Computed values

AlB2-type CrB2 (P6/mmm) by HSE06 -> average volume per atom 7.9 A^3/atom; vs experiment: volume 7.82 Å³/atom (diffraction)
Ta3Mo3Al2C4 (tantalum molybdenum aluminum carbide) (P-3m1) by SOGGA -> average volume per atom 12.6 A^3/atom
CdHg2Zn2Te5 (cadmium mercury zinc telluride) (Imm2) by PET-OMAD-S (machine-learned potential) -> average volume per atom 31.8 A^3/atom
Cd2Si2PSb3 (C2) by HISS+SOC -> average volume per atom 27.3 A^3/atom
BaLaAgS2Se (Cmcm) by HSE06 -> average volume per atom 27.9 A^3/atom
Ba2CoIn intermetallic (R3m) by vdW-DF-cx -> average volume per atom 35.1 A^3/atom
Ta8AlGaGe2 (tantalum aluminum gallium germanide) (P422), +1.2% biaxial strain in the (001) plane by PET-OMAD-S (machine-learned potential) -> average volume per atom 16.8 A^3/atom
8H-ZnS (P63mc), at 12 GPa by Stillinger-Weber (force field) -> average volume per atom 18.2 A^3/atom; vs experiment: ZnS (8-layer polytype, P63mc) at ambient pressure: volume 19.71 Å³/atom (diffraction)
Hf3Nb5Ru4 intermetallic (I4/mmm) by r2SCAN -> average volume per atom 17.3 A^3/atom
La3AuGa2 (P4/mmm) by r2SCAN+rVV10 -> average volume per atom 26.4 A^3/atom
TaAg2In (P4mm) by PET-OMAD-S (machine-learned potential) -> average volume per atom 17.7 A^3/atom
Cu2SnS3 (copper tin sulfide) (Imm2), +1% biaxial strain in the (001) plane by PBEsol -> average volume per atom 19.7 A^3/atom; vs experiment: unstrained Cu2SnS3 (Cc): volume 20.06 Å³/atom (293 K, diffraction)
ZnHgSeTe (P3m1), +1.5% biaxial strain in the (001) plane by rev-vdW-DF2 -> average volume per atom 30.6 A^3/atom
Ta7Pt (I4/mmm), -1% uniaxial strain along [100] by EAM (force field) -> average volume per atom 17.9 A^3/atom
Ge2C3 (Imma) by r2SCAN -> average volume per atom 11.9 A^3/atom
Ru3RhSn8 intermetallic (P422), +2% biaxial strain in the (100) plane by HSE06 -> average volume per atom 19.8 A^3/atom